[G0W0@r2SCAN] BeNH (P4/nmm), start: r²SCAN: lowest direct QP gap from one-shot GW starting from r2SCAN = 5.94 eV, E_g,dir − E_g (G0W0 on r2SCAN) = 0.00 eV
[DFT-HSE06] Bi2AuGeSe5 (P2/m, monoclinic): calculated E_gap = 0.76 eV
[PBEsol against the same mixture] Li8Ca3MgF16 (P4/nmm), compare: mixture: formation energy with respect to competing phases (PBEsol) = 29 meV/atom
[DFT-HSE06] Tl3SbTe3 (R3m, rhombohedral): calculated E_gap = 0.84 eV
[DFT-r2SCAN] Li21Nb3Ga2Te4 (P4/nmm), no spin: ρ = 2.81 g/cm3, cohesive energy (E_coh) = 2.74 eV per atom, total density of states (TDOS) at E_F = 0.324 per eV per atom
[r2SCAN+rVV10] KInCl2 (Cmcm, orthorhombic) (remark: or more): maximum directional electron effective mass = 50 m₀, largest principal effective mass of holes = 50 m₀
[r2SCAN, for the best-conducting or the mean polarisation] Cu3MgS8 (P21, monoclinic), wavelength: 633, thickness: 10: lowest plasmon energy ħω_p (highest-conductivity or averaged polarization) = 1.74 eV
[DFT-PBEsol] LiZrNbN3 (Imm2, orthorhombic): E_f = -1.40 eV per atom
[DFT-r2SCAN] RhZr2N2 (I4/mmm, tetragonal): average volume per atom = 12.6 A^3/atom
[r2SCAN+rVV10] Pr2Pt2Te (R-3m, rhombohedral): ρ = 9.78 g/cm3, formation energy with respect to competing phases = 30 meV/atom, total density of states (TDOS) at E_F = 0.03 per eV per atom
[r2SCAN+rVV10] KZnScSe3 (P21/m, monoclinic): average volume per atom = 25.8 A^3/atom
[DFT-r2SCAN] GdTi3H8 (Pm-3m): ρ = 5.04 g/cm3, formation energy with respect to competing phases = 69 meV/atom, cohesive energy (E_coh) = 3.59 eV per atom, total density of states (TDOS) at E_F = 0.25 per eV per atom
[DFT-r2SCAN] BaY2Si3O10 (P21/m): total (electronic + ionic) dielectric constant = 10.0
[PBEsol, at 300 K with vibrations] β′-AgZn (Pm-3m, cubic): vibrationally corrected PBEsol equilibrium volume at 300 K = 15.46 A^3/atom [experiment: volume = 15.72 Å³/atom (diffraction)]
[r2SCAN+rVV10] PbSnS2 (P21, monoclinic): average volume per atom = 25.7 A^3/atom
[r2SCAN+rVV10] Cs2AgBiBr6 (Fm-3m): electron effective mass for density of states calculations = 0.75 m₀, m*_e along the lightest axis = 0.30 m₀, maximum directional electron effective mass = 0.30 m₀, splitting between the lowest and next conduction bands at the conduction band minimum = 2.31 eV, DOS effective mass m_d* for holes = 1.09 m₀, minimum eigenvalue of the hole effective-mass tensor = 0.41 m₀
[r2SCAN with independent particles and HSE06's gap, at 589 nm] B1 SrS: Δn at 589 nm (for hν < direct E_g) = 0.000, index of refraction at λ = 589 nm (if hν is below the direct bandgap) = 2.14
[DFT-r2SCAN] TlCuHfS3 (Cmcm, orthorhombic): E_f = -1.17 eV per atom
[PBEsol, harmonic] MgBe2N2 (P-3m1, trigonal): lowest zone-centre optic phonon wavenumber calculated with PBEsol (negative when imaginary) = 323 cm^-1, highest Γ-point phonon frequency without LO-TO splitting (PBEsol) = 794 cm^-1, lowest cell-doubling zone-boundary phonon frequency from PBEsol (imaginary frequencies given as negative) = 211 cm^-1, most negative phonon frequency (PBEsol, 0 if no imaginary modes) = 0 cm^-1, maximum lattice vibrational frequency at the PBEsol level = 950 cm^-1, mean vibrational frequency calculated with the PBEsol functional = 553 cm^-1
[r2SCAN, for one domain at 0 K] Sm3AgSnS7 (P63): magnitude of d_33 along [001] = 70.2 pC/N
[DFT-r2SCAN] PtInAl (F-43m, cubic): E_f = -0.70 eV per atom
[DFT-r2SCAN] TlPb4CuTe5 (I-4, tetragonal): m_e* = 0.24 m₀
[DFT-r2SCAN] NaMg2Se2Cl (Cmc21, orthorhombic): ρ = 2.68 g/cm3, cohesive energy (E_coh) = 3.39 eV per atom
[r2SCAN+rVV10] InSeBr (Pmn21, orthorhombic): ρ = 4.84 g/cm3, formation energy with respect to competing phases = 56 meV/atom, cohesive energy (E_coh) = 3.07 eV per atom [experiment: InSeBr (CdCl2 type, R-3m): density = 5.11 g/cm³ (experimental density, not X-ray)]
[r2SCAN+rVV10] GaF (P4/nmm, tetragonal): E_f = -1.65 eV per atom
[DFT-PBE] ZrCu (Pm-3m): average volume per atom = 17.5 A^3/atom
[DFT-r2SCAN] ThIrSi2 (Cmcm): r2SCAN resistivity of a square wire of width 8 nm at 300 K = 30.8 uOhm cm
[r2SCAN+rVV10] Y2O2(C4O4) (C2/m, monoclinic): calculated direct gap E_g^dir = 2.77 eV
[DFT-r2SCAN] Mg2Pt (P4/nmm, tetragonal): ρ = 7.33 g/cm3, formation energy with respect to competing phases = 99 meV/atom, cohesive energy (E_coh) = 3.67 eV per atom, total density of states (TDOS) at E_F = 0.34 per eV per atom
[DFT-r2SCAN] Be2TiO4 (P21212, orthorhombic): hydrostatic piezoelectric coefficient d_h = 0.0 pC/N, largest shear component of the piezoelectric tensor d_ij = 23.5 pC/N, largest squared coupling factor of the thickness-shear mode = 9.3 %
[DFT-HSE06] SrTeO3 (R3m, rhombohedral): calculated direct gap E_g^dir = 2.73 eV, ρ = 4.63 g/cm3, formation energy with respect to competing phases = 189 meV/atom [experiment: SrTeO3 (phase not stated): density = 4.82 g/cm³]
[r2SCAN+rVV10] rhombohedral MoS2: net magnetic moment μ = 0.00 μB/atom